How well do first-principles methods describe NH4C2HO4N6 (P21/c)?

Volume: calculated: HSE06+D3(BJ) 9.585 Å³/atom; r²SCAN+D3(BJ) 9.165 Å³/atom; r²SCAN+rVV10 8.988 Å³/atom; rVV10 9.301 Å³/atom | measured: 9.37 Å³/atom (153 K, diffraction)